Simulation summary

We ran HSE03 on MgAl2Nb6C3 (space group Cm) and found that its volume is 14.8 Å³ per atom.
We ran PET-OMat-S (machine-learned potential) on Al2MoW4 (space group R-3m) and found that its volume is 15.9 Å³ per atom.
We ran HSE06 on LiAuS2 (space group C2/m) and found that its volume is 19.4 Å³ per atom.
We ran r2SCAN+D3(BJ)-ATM on Na2ZnPH (space group P2_1/m) and found that its volume is 16.6 Å³ per atom.
When ScAlTa2O8 (space group Cmmm) is calculated with HSE06, the volume is 11.0 Å³ per atom.
We ran r²SCAN on ordered Mg2Hf0.5Zr0.5Pb (space group P4/mmm) and found that its volume is 21.9 Å³ per atom.
When CdZn2SSe2 (space group Cm) is calculated with SevenNet-l3i5 (machine-learned potential), the volume is 24.3 Å³ per atom.
When LaTaN2O (space group Pmc2_1) is calculated with r²SCAN, the volume is 13.3 Å³ per atom.
When SrRuSb2 (space group P4/nmm) is calculated with PET-OMAD-S (machine-learned potential), the volume is 25.5 Å³ per atom.
We ran MACE-MPA-0 (machine-learned potential) on PtIn4Ga (space group P4/mmm) and found that its volume is 24.0 Å³ per atom.
We ran HSE06+D3 on ordered In0.5Ga0.5S0.5Te0.5 (space group R3m) and found that its volume is 29.0 Å³ per atom.
We ran Stillinger-Weber (force field) on ordered ZnTe0.25S0.25Se0.5 (space group Pm) and found that its volume is 23.6 Å³ per atom.
We ran MACE-MPA-0 (machine-learned potential) on TiNi3Zn2 (space group P-3m1) and found that its volume is 12.5 Å³ per atom.
We ran PET-OMat-S (machine-learned potential) on La2YMn4Sn4 (space group Immm) (remark: not the ground state) and found that its volume is 23.5 Å³ per atom.
We ran r2SCAN+D3(BJ)-ATM on LaS2 (space group Pnma) and found that its volume is 23.0 Å³ per atom. In the lab, LaS2 (Pnma) shows a volume of 22.93 Å³/atom (diffraction).
We ran PET-OMat-S (machine-learned potential) on WTaAs3 (space group C2/m) and found that its volume is 18.6 Å³ per atom.
We ran r2SCAN+D4 on InAl2P3 (space group Cc) and found that its volume is 21.9 Å³ per atom.
When Mo3VSe5Te3 (space group Pm) is calculated with rev-vdW-DF2, the volume is 22.3 Å³ per atom.
When In3Ga2P5 (space group Cm) is calculated with SevenNet-l3i5 (machine-learned potential), the volume is 24.2 Å³ per atom.
We ran PBEsol+D3(BJ)+U on CaMg6Gd (space group P-6m2) and found that its volume is 24.1 Å³ per atom.
When Zr2TaGe2 (space group P4/mbm) is calculated with PET-OMat-S (machine-learned potential), the volume is 18.6 Å³ per atom.
We ran PBEsol on Fe5SiGe2 (space group I4/mmm) and found that its volume is 10.9 Å³ per atom.
We ran r²SCAN on L21 TiCu2Al and found that its volume is 13.4 Å³ per atom. Experiment gives it a volume of 13.66 Å³/atom (diffraction).
We ran PET-OMat-S (machine-learned potential) on Tl2ReCl2Br4 (space group C2/m) (remark: not the ground state) and found that its volume is 31.9 Å³ per atom.